DFT results

Compound; Space group; System; Method; Remark; Result; experiment
TlGa2As3; I-4m2; -; DFT (LDA); -; formation energy per atom -0.15 eV/atom; -
cobalt; Im-3m; -; DFT-PBE; -; "density of states within about 0.2 eV of the Fermi energy 1.476 states/eV per atom; avg. Fermi velocity vF 3.276 10⁵ m/s; spin polarization near the Fermi level -79.67 %; maximum atom-resolved spin moment 1.812 Bohr magnetons"; Co (Im-3m): ordered moment = 1.7 μB (film, for Co)
LiPdGa2; P4/mmm; P4/mmm order with 33% unlike pairs; SevenNet-l3i5 (machine-learned potential); -; ΔE vs. Fm-3m order 36.74 meV/atom; -
Al4PAs2Sb; Pmm2; -; DFT-PBEsol; -; lowest ω_opt(Γ) (< 0 if imaginary) 64.77 cm-1; -
RbYS2; R-3m; +2% biaxial strain in the (11-20) plane; DFT-PBEsol; -; "E_strained − E_unstrained 5.844 meV/atom; average in-plane stress (σxx + σyy)/2 (tensile > 0) 1.845 GPa"; -
fluorite-type CoSi2; Fm-3m; -; DFT-PBE; -; "DOS at the Fermi level 0.353 states/eV per atom; avg. Fermi velocity vF 7.373 10⁵ m/s"; -
Ga3Al3NAs5; Pmm2; -1.6% biaxial strain in the (001) plane; HSE06@PBE; -; calculated band gap 1.10 eV; -
MnFeBi; P-62m; -; DFT-PBEsol; -; total magnetic moment per atom 1.64 μ_B/atom; -
Sc2GaAlO6; Cm; -1.5% uniaxial strain along [100]; DFT-PBEsol; -; cell volume per atom 10.9 Å³ per atom; -
zinc-blende FeN; F-43m; -; optB88-vdW; without LO-TO splitting; maximum zone-center phonon frequency (no LO-TO splitting) 639 cm-1; -
YHg; Pm-3m; -; PET-OMat-S (machine-learned potential); -; "longitudinal sound velocity vl (polycrystalline) 3.239 km/s; polycrystalline shear wave velocity 1.679 km/s; Debye temperature from elastic constants 189.2 K"; -
HfZrO4; I-4m2; -; DFT-r2SCAN; -; cell volume per atom 14.1 Å³ per atom; -